## Ru4Ir3RhCo6 (Pm, No. 6)
DFT (PBEsol) results
ρ: 13.64 g/cm³
average nearest-neighbour interatomic distance: 2.537 Å
a-axis length: 4.553 Å
unit cell dimension b: 2.629 Å
lattice parameter c: 14.70 Å
lattice parameter β (conventional cell): 95.94 deg

## Sr3GeO (Pnma)
r2SCAN meta-GGA results
ρ: 4.507 g/cm³
average nearest-neighbour interatomic distance: 2.691 Å
a-axis length: 7.166 Å
unit cell dimension b: 10.12 Å
lattice parameter c: 7.141 Å
Ge–neighbour distance averaged over the 8 closest atoms: 3.381 Å
observed: a = 7.15, b = 10.1, c = 7.13 Å (X-ray diffraction, on the paper's own axes)

## TaNiSi (Pnma, No. 62)
r2SCAN meta-GGA results
ρ: 11.19 g/cm³
average nearest-neighbour interatomic distance: 2.393 Å
a-axis length: 6.180 Å
unit cell dimension b: 3.669 Å
lattice parameter c: 7.009 Å
Ta–neighbour distance averaged over the 11 closest atoms: 2.738 Å

## RbNaCuSb (P21/m, No. 11)
DFT (PBEsol) results
ρ: 4.266 g/cm³
average nearest-neighbour interatomic distance: 2.888 Å
a-axis length: 5.677 Å
unit cell dimension b: 5.506 Å
lattice parameter c: 7.841 Å
lattice parameter β (conventional cell): 111.1 deg

## ordered K0.5Na0.5TaS3 (Cm, No. 8)
DFT (PBEsol) results
ρ: 4.611 g/cm³
average nearest-neighbour interatomic distance: 2.471 Å
a-axis length: 8.830 Å
unit cell dimension b: 8.863 Å
lattice parameter c: 5.672 Å
lattice parameter β (conventional cell): 90.31 deg

## Sr2Sb2O2Te3 (C2/m, No. 12)
HSE06 hybrid DFT results
ρ: 5.590 g/cm³
average nearest-neighbour interatomic distance: 2.453 Å
a-axis length: 14.22 Å
unit cell dimension b: 4.224 Å
lattice parameter c: 9.727 Å
lattice parameter β (conventional cell): 122.0 deg

## La12AgAu2Zn6Al3 (C2, No. 5)
r2SCAN meta-GGA results
ρ: 6.770 g/cm³
average nearest-neighbour interatomic distance: 3.212 Å
a-axis length: 9.240 Å
unit cell dimension b: 16.07 Å
lattice parameter c: 9.234 Å
lattice parameter β (conventional cell): 109.1 deg

## CrRuPt4 (Amm2, No. 38)
r2SCAN meta-GGA results
remark: doubtful
ρ: 17.33 g/cm³
average nearest-neighbour interatomic distance: 2.732 Å
a-axis length: 4.526 Å
unit cell dimension b: 8.298 Å
lattice parameter c: 4.762 Å
Ru–neighbour distance averaged over the 12 closest atoms: 2.756 Å

## Cd2Hg2Mg5ZnSe10 (Pm)
DFT (PBEsol) results
ρ: 4.974 g/cm³
average nearest-neighbour interatomic distance: 2.568 Å
a-axis length: 7.337 Å
unit cell dimension b: 4.236 Å
lattice parameter c: 17.39 Å
lattice parameter β (conventional cell): 98.09 deg

## Zn2Sn2P2BiSb (P1, No. 1)
DFT (PBEsol) results
ρ: 5.882 g/cm³
average nearest-neighbour interatomic distance: 2.480 Å
a-axis length: 5.987 Å
unit cell dimension b: 6.020 Å
lattice parameter c: 7.302 Å
Sb–neighbour distance averaged over the 4 closest atoms: 2.731 Å

## Ag2Co2TeO6 (C2/m, No. 12)
r2SCAN meta-GGA results
ρ: 6.074 g/cm³
average nearest-neighbour interatomic distance: 1.994 Å
a-axis length: 5.328 Å
unit cell dimension b: 9.176 Å
lattice parameter c: 6.323 Å
lattice parameter β (conventional cell): 99.74 deg

## BaGeTe3 (P-1, No. 2)
DFT (PBEsol) results
ρ: 5.541 g/cm³
average nearest-neighbour interatomic distance: 2.775 Å
a-axis length: 5.804 Å
unit cell dimension b: 7.647 Å
lattice parameter c: 8.122 Å
Ge–neighbour distance averaged over the 4 closest atoms: 2.616 Å

## MnAg3Pt5 (Imm2, No. 44)
DFT (PBEsol) results
ρ: 16.36 g/cm³
average nearest-neighbour interatomic distance: 2.734 Å
a-axis length: 3.969 Å
unit cell dimension b: 8.280 Å
lattice parameter c: 8.363 Å
Pt–neighbour distance averaged over the 12 closest atoms: 2.786 Å

## ScTi3Co6Ni2 (R3m, No. 160)
r2SCAN meta-GGA results
remark: doubtful
ρ: 7.151 g/cm³
average nearest-neighbour interatomic distance: 2.487 Å
a-axis length: 4.688 Å
lattice parameter c: 24.14 Å
Co–neighbour distance averaged over the 6 closest atoms: 2.371 Å
Ni–neighbour distance averaged over the 6 closest atoms: 2.425 Å

## GaBAl6N4As4 (P1)
r2SCAN meta-GGA results
ρ: 4.195 g/cm³
average nearest-neighbour interatomic distance: 1.961 Å
a-axis length: 6.597 Å
unit cell dimension b: 6.629 Å
lattice parameter c: 6.959 Å
average Ga nearest-neighbor distance: 1.988 Å

## W5Ta4 (I4/mmm, No. 139)
r2SCAN meta-GGA results
ρ: 18.10 g/cm³
average nearest-neighbour interatomic distance: 2.761 Å
a-axis length: 9.689 Å
lattice parameter c: 3.212 Å
Ta–neighbour distance averaged over the 8 closest atoms: 2.809 Å

## SrLa3Pd4As4 (C2/m, No. 12)
r2SCAN meta-GGA results
ρ: 7.497 g/cm³
average nearest-neighbour interatomic distance: 2.757 Å
a-axis length: 18.08 Å
unit cell dimension b: 4.380 Å
lattice parameter c: 7.580 Å
lattice parameter β (conventional cell): 114.8 deg

## ordered Zn0.5Cd1.5As2O7 (P1, No. 1)
r2SCAN meta-GGA results
ρ: 5.258 g/cm³
average nearest-neighbour interatomic distance: 1.778 Å
a-axis length: 4.846 Å
unit cell dimension b: 5.650 Å
lattice parameter c: 11.25 Å
Zn–neighbour distance averaged over the 5 closest atoms: 2.096 Å

## ordered Zr6IrTe0.5Se1.5 (P-6, No. 174)
r2SCAN meta-GGA results
ρ: 8.298 g/cm³
average nearest-neighbour interatomic distance: 2.783 Å
a-axis length: 7.631 Å
lattice parameter c: 7.315 Å
Te–neighbour distance averaged over the 9 closest atoms: 2.984 Å
Se–neighbour distance averaged over the 9 closest atoms: 2.905 Å

## Cu3Pd3In2SnSb (Pm, No. 6)
r2SCAN meta-GGA results
ρ: 9.081 g/cm³
average nearest-neighbour interatomic distance: 2.603 Å
a-axis length: 5.416 Å
unit cell dimension b: 4.374 Å
lattice parameter c: 7.565 Å
lattice parameter β (conventional cell): 90.39 deg

## ordered Hf0.25Ti1.75TaFe (C2/m, No. 12)
r2SCAN meta-GGA results
ρ: 9.577 g/cm³
average nearest-neighbour interatomic distance: 2.673 Å
a-axis length: 6.095 Å
unit cell dimension b: 13.64 Å
lattice parameter c: 6.094 Å
lattice parameter β (conventional cell): 90.21 deg

## InGa4P2N2Sb (Cm, No. 8)
r2SCAN meta-GGA results
ρ: 5.404 g/cm³
average nearest-neighbour interatomic distance: 2.135 Å
a-axis length: 12.49 Å
unit cell dimension b: 3.720 Å
lattice parameter c: 9.247 Å
lattice parameter β (conventional cell): 120.0 deg

## ordered SnTe0.75Se0.25 (Pm-3m, No. 221)
r2SCAN meta-GGA results
ρ: 6.259 g/cm³
average nearest-neighbour interatomic distance: 3.143 Å
a-axis length: 6.287 Å
Te–neighbour distance averaged over the 6 closest atoms: 3.143 Å
Se–neighbour distance averaged over the 6 closest atoms: 3.143 Å

## Pt3AuPd2Cu6 (I4mm)
r2SCAN meta-GGA results
ρ: 14.02 g/cm³
average nearest-neighbour interatomic distance: 2.620 Å
a-axis length: 3.966 Å
lattice parameter c: 20.73 Å
Pt–neighbour distance averaged over the 12 closest atoms: 2.691 Å
Au–neighbour distance averaged over the 12 closest atoms: 2.705 Å

## TiCr3C2N2 (C2/m, No. 12)
r2SCAN meta-GGA results
ρ: 6.158 g/cm³
average nearest-neighbour interatomic distance: 2.035 Å
Ti–neighbour distance averaged over the 6 closest atoms: 2.096 Å

## Li2BaSiSTeSe2 (Cm)
DFT (PBEsol) results
ρ: 4.077 g/cm³
average nearest-neighbour interatomic distance: 2.439 Å
a-axis length: 8.379 Å
unit cell dimension b: 9.671 Å
lattice parameter c: 6.396 Å
lattice parameter β (conventional cell): 128.7 deg

## Ca4MgIn3 (R-3m)
r2SCAN meta-GGA results
ρ: 3.823 g/cm³
average nearest-neighbour interatomic distance: 3.299 Å
a-axis length: 5.454 Å
lattice parameter c: 26.76 Å
Ca–neighbour distance averaged over the 8 closest atoms: 3.343 Å

## Na9TaV2Te12 (P3m1, No. 156)
HSE06 hybrid DFT results
ρ: 4.442 g/cm³
average nearest-neighbour interatomic distance: 2.796 Å
a-axis length: 11.30 Å
lattice parameter c: 6.829 Å
V–neighbour distance averaged over the 4 closest atoms: 2.498 Å
Ta–neighbour distance averaged over the 4 closest atoms: 2.615 Å

## Ir2NiRu5Cu4 (Cm, No. 8)
DFT (PBEsol) results
ρ: 13.01 g/cm³
average nearest-neighbour interatomic distance: 2.573 Å
a-axis length: 9.163 Å
unit cell dimension b: 5.252 Å
lattice parameter c: 6.379 Å
lattice parameter β (conventional cell): 90.26 deg

## ordered BiSeI0.5Cl0.5 (Pmn21, No. 31)
r2SCAN meta-GGA results
ρ: 6.067 g/cm³
average nearest-neighbour interatomic distance: 2.848 Å
a-axis length: 4.141 Å
unit cell dimension b: 8.232 Å
lattice parameter c: 11.85 Å
I–neighbour distance averaged over the 2 closest atoms: 3.227 Å

## Hf3Nb3B4 (Amm2, No. 38)
r2SCAN meta-GGA results
ρ: 10.50 g/cm³
average nearest-neighbour interatomic distance: 2.253 Å
a-axis length: 3.360 Å
unit cell dimension b: 8.997 Å
lattice parameter c: 8.972 Å
Nb–neighbour distance averaged over the 6 closest atoms: 2.625 Å

## ordered Zn0.5Cd0.5Se (Pmn21, No. 31)
HSE06 hybrid DFT results
ρ: 5.144 g/cm³
average nearest-neighbour interatomic distance: 2.521 Å
a-axis length: 4.193 Å
unit cell dimension b: 7.372 Å
lattice parameter c: 7.012 Å
Zn–neighbour distance averaged over the 4 closest atoms: 2.502 Å